Simulation summary

compound  symmetry  case  lab value  theory  remark  result
rhombohedral ordered Mg₀.₅Cd₀.₅Al₀.₅Ga₁.₅O₄  R3m, no. 160  -  -  DFT-PBEsol  -  unit-cell edge length a 6.000 Å; unit-cell edge length c 14.51 Å; density 5.516 g cm⁻³; mean nearest-neighbor separation 1.971 Å
cubic perovskite yttrium orthoaluminate  Pm-3m, no. 221  -  YAlO3 (perovskite, Pnma): formation enthalpy -1813.4 kJ/mol (298 K)  DFT-r2SCAN  -  ΔHf -3.5 eV atom⁻¹
Sr2RuSnO6  I4/m  at 5 GPa  -  DFT-PBEsol  -  volumetric change -2.838 %
trigonal MoS₃SeTi  P3m1, no. 156  -  -  DFT (LDA)  -  B0 58 GPa
Li2MnF4  Cmmm  -  -  DFT-PBEsol  -  ΔHf -2.6 eV atom⁻¹
monoclinic F₅Fe₂K  C2/c, no. 15  -  -  PBE+U  -  atomic volume 16 Å3/atom
monoclinic Al₂LuScSe₆  P2₁/c, no. 14  -  -  DFT-r2SCAN  -  electron band mass 1.28 m_0
L10 PdPt  P4/mmm, no. 123  (001) biaxial strain, ε∥ = +1.5%, ε⊥ = 0  -  PET-OMat-S (machine-learned potential)  -  E_strained − E_unstrained 9.236 meV atom⁻¹; mean in-plane stress σ∥ (positive = tensile) 6.071 GPa
Na6S5O  P31m  +1.2% biaxial strain in the (0001) plane  -  mBJ  doubtful  mh* (harmonic average over directions) 7.180 m_0
half-Heusler AuMgSn  -  -  volume 21.95 Å³/atom (diffraction)  PET-OMat-S (machine-learned potential)  -  atomic volume 23 Å3/atom
BiSbSeTe₂  -  two-dimensional (2D) nanosheet  -  DFT-PBEsol  doubtful  E_vac − E_CBM 4.6 eV
zincblende aluminum arsenide  -  (001) in-plane biaxial strain of -3%  unstrained AlAs (F-43m): volume 22.67 Å³/atom (diffraction)  GFN1-xTB (tight binding)  -  atomic volume 21 Å3/atom
Ga4TeSe2S  -  sheet  -  PBE+D4  doubtful  E_vac − E_VBM 5.2 eV
RuMoN2  P-3m1  -  -  revPBE  -  atomic volume 10 Å3/atom
TiB  Pnma  +0.5% biaxial strain in the (001) plane  -  DFT (LDA)  -  first-shell B bond distance (max.) 1.793 Å; (001) out-of-plane strain -0.208 %
orthorhombic GeO₆Pb₂  C222, no. 21  -  -  DFT-r2SCAN  -  electron band mass 0.35 m_0
rhombohedral AlMo₃Nb₃Pt  R3, no. 146  -  -  PET-OMAD-S (machine-learned potential)  -  ΔHf -0.3 eV atom⁻¹
monoclinic GeSSe  P2/m, no. 10  -  -  PBE+D3(BJ)  -  atomic volume 21 Å3/atom
hexagonal FeTe₂Zr₆  P-62m, no. 189  (0001) in-plane biaxial strain of -1.5%  -  MS2  -  near-Fermi-level density of states (DOS, window half-width ≈ 0.2 eV) 0.897 states/eV per atom
trigonal lanthanum scandate  P3m1, no. 156  -  LaScO3 (Pnma): band gap 6.0 eV (onset of optical conductivity)  DFT (LDA)  -  calculated band gap 3.4 eV
monoclinic Al₅Cu₃Zn₂  Cm, no. 8  -  -  DFT (LDA)  -  ΔHf -0.1 eV atom⁻¹
WC-type vanadium nitride  -  +3% [1-100] uniaxial strain  -  GFN1-xTB (tight binding)  -  lowest optical-branch frequency at the BZ center (negative for an imaginary mode) 359.2 cm-1
SnGe2Si3N8  Pm  +1.2% biaxial strain in the (001) plane  -  DFT-PBEsol  -  electron band mass 0.35 m_0
trigonal N₃NbZr₂  P-3m1, no. 164  (11-20) in-plane biaxial strain of +3.6%  -  PET-OMAD-S (machine-learned potential)  -  atomic volume 12 Å3/atom
tetragonal ordered CdS₀.₅Se₀.₅  P-4m2, no. 115  (001) biaxial strain, ε∥ = +3%, ε⊥ = 0  -  Stillinger-Weber (force field)  without LO-TO splitting  maximum zone-center phonon frequency (no LO-TO splitting) 354 cm-1
monoclinic OsSSb  P2₁/c, no. 14  +1.5% [100] uniaxial strain  -  DFT-PBEsol  -  electron band mass 0.76 m_0
monoclinic NaS₄ScY₂  C2/m, no. 12  -3% [010] uniaxial strain  -  DFT-r2SCAN  doubtful: the average over energy may be far from the value at the Fermi level itself, and can even change the other way  near-Fermi-level density of states (DOS, window half-width ≈ 0.2 eV) 0.344 states/eV per atom
tetragonal Ge₅Na  P-42₁m, no. 113  -  -  PET-OMat-S (machine-learned potential)  -  lowest optical-branch frequency at the BZ center (negative for an imaginary mode) 31.81 cm-1
tetragonal Ca₂O₆SnTi  P4/mmm, no. 123  -  -  DFT-PBE  doubtful  electron band mass 0.67 m_0
ScRh3Co3P4  Pm  -  -  PET-OMat-S (machine-learned potential)  -  lowest optical-branch frequency at the BZ center (negative for an imaginary mode) 57.31 cm-1
monoclinic ordered MgSnS₁.₅Se₀.₅  Pm, no. 6  -  -  rev-vdW-DF2  -  electron band mass 0.30 m_0
B2 NbRu  -  -  volume 16.14 Å³/atom (diffraction)  LDA+SOC  -  atomic volume 15 Å3/atom